With r²SCAN, we obtain for anatase (TiO2) a volume of 11.4 Å³/atom. As measured, TiO2 (I41/amd) has a volume of 11.36 Å³/atom (diffraction).
Calculations on Zr3ICl2 (C2/m) with vdW-DF-cx yield a volume of 24.9 Å³/atom.
Calculations on Cu2Al2SeS3 (C2) with r2SCAN+rVV10 yield a density of 3.91 g/cm³, an energy above competing phases of 5 meV/atom and a cohesive energy of 4.37 eV/atom.
With our DFT code (r2SCAN), we obtain for Al-doped 4H-SiC (N_Al = 10^18.4 cm⁻³, T_growth = 1650 °C, anion share = 1) (remark: an upper limit) a log10 of the compensating charge per cm³ of 12.
With our DFT code (PBE), we obtain for the Ir contact on GaP(110) with 1 monolayers of Si in between an electron barrier of 1.39 eV, a log10 of the density of mid-gap states of 13.77 per eV and cm² and a work of separation of 2.74 J/m².
Calculations on Sr5Al9 (R-3m) with r²SCAN yield a volume of 25.2 Å³/atom. As measured, it has a volume of 25.47 Å³/atom (diffraction).
Calculations on calcite-type ScBO3 (R-3c) (start: r²SCAN) with GW (G0W0 from r2SCAN) yield a computed band gap of 7.61 eV.
With VASP (PBEsol with hybrid band edges), we obtain for CuI:Li ([Li] = 10^17.5 cm⁻³, growth temperature 250 °C, anion share 1) a log10 of the holes per cm³ of 19.19, an acceptor level of 0.150 eV, a log10 of the compensating charge per cm³ of 16.81, a log10 of the solubility per cm³ of 21.27 and a supersaturation of -0.392 eV.